Simulation summary

crystal & functional & volume [Å³ per atom] & expt. \\
\hline
smithsonite (zinc carbonate) & r2SCAN & 9 & volume 9.39 Å³/atom (diffraction) \\